formula	space group	system	method	remark	mean atomic volume [A^3/atom]	experiment
InTaF6	R-3	-	r2SCAN	-	25.7	-
xenotime-type ScAsO4	-	-	r2SCAN	-	11.6	-
CaGa2As2O7	R32	-	HSE06	-	15.4	-
hcp Ru	-	[0001] axis strained uniaxially by -1.5%	GFN1-xTB (tight binding)	-	13.9	unstrained Ru (P63/mmc): volume = 13.55 Å³/atom (diffraction)
ordered Sc0.5In0.5N	R-3m	+0.8% biaxial strain parallel to (0001)	PBEsol	-	12.0	-
MnAl2	P6/mmm	-	rSCAN	not the ground state	15.1	-
TaMoInC	P-3m1	-	HSE06	-	14.9	-
Be2SSe	P-4m2	-	B3PW91	-	15.7	-
Ba2LuAsO6	Fm-3m	-	MACE-MPA-0 (machine-learned potential)	-	13.8	-
ordered Cd0.5Mg0.5O	P63/mmc	-	PBEsol	-	15.7	-
BaSrZn2Sn2	P-3m1	-	LDA	-	27.6	-
ordered CuIn0.5Ga0.5Se2	I-42m	-	r2SCANh	-	23.1	-
ordered Mg0.4Cd0.6Te	I-4m2	-	r2SCAN	-	34.7	-
ordered YTiGe0.5Si0.5	P4mm	-	PET-OMat-S (machine-learned potential)	-	20.8	-
LuIn	P4/mmm	-	PET-MAD-S 1.6 (machine-learned potential)	-	24.6	-
CaZnCN	P4/nmm	-	SCAN	-	12.3	-